{"formula": "SbNbC2", "case": "sheet, +2.4% uniaxial strain in its plane, at right angles to a shortest lattice vector, other dimensions held", "xc": "HSE06@PBE", "remark": "doubtful", "conduction band minimum below the vacuum level [eV]": 4.68}
{"formula": "orthorhombic Sn₈AuPd", "sg": "C222, No. 21", "xc": "MACE-MPA-0 (machine-learned potential)", "average volume per atom [Å³ per atom]": 25.4}
{"formula": "rock-salt indium nitride", "xc": "PET-MAD-S 1.6 (machine-learned potential)", "remark": "without LO-TO splitting", "top zone-centre optical mode [1/cm]": 285, "experiment": "InN (F-43m): highest zone-centre phonon = 457 cm⁻¹ (film, Raman scattering)"}
{"formula": "trigonal ordered In₀.₅Ga₀.₅As₀.₅Sb₀.₅", "sg": "P3m1, No. 156", "xc": "DFT (LDA)", "remark": "without LO-TO splitting", "top zone-centre optical mode [1/cm]": 247}
{"formula": "hexagonal HgSbTe₂", "sg": "P6̄m2, No. 187", "xc": "PBE+rVV10L", "computed energy gap [eV]": 0.00}
{"formula": "hexagonal Nb₃Te₄", "sg": "P6₃/m, No. 176", "case": "-1% uniaxial strain along [1-100]", "xc": "DFT (r2SCAN)", "unit-cell parameter c [angstrom]": 3.672, "crystallographic density Dx [g/cm³]": 7.118, "mean NN distance [angstrom]": 2.802, "d_min(Nb–first shell) [angstrom]": 2.784, "longest Nb bond length in the first coordination shell [angstrom]": 3.038, "mean transverse strain ε_trans [%]": 0.273, "experiment": "unstrained Nb3Te4 (P63/m): a = 10.671, c = 3.647 Å"}
{"formula": "Na2Zn2O3", "sg": "P43212", "xc": "DFT (LDA)", "effective mass of electrons [m₀]": 0.24}
{"formula": "LaFeTi2O6", "sg": "I-42m", "xc": "MACE-MPA-0 (machine-learned potential)", "minimum optical phonon frequency ω_min at the Γ point (imaginary modes negative) [1/cm]": -152.8}